Computed values

InGaO$_{3}$ II by r2SCAN+rVV10 → average volume per atom 11.5 Å³ per atom; vs experiment: volume 11.42 Å³/atom (diffraction)
monoclinic B4 La2 Ni5 in No. 12 by r2SCAN → average volume per atom 12.6 Å³ per atom; vs experiment: volume 12.73 Å³/atom (diffraction)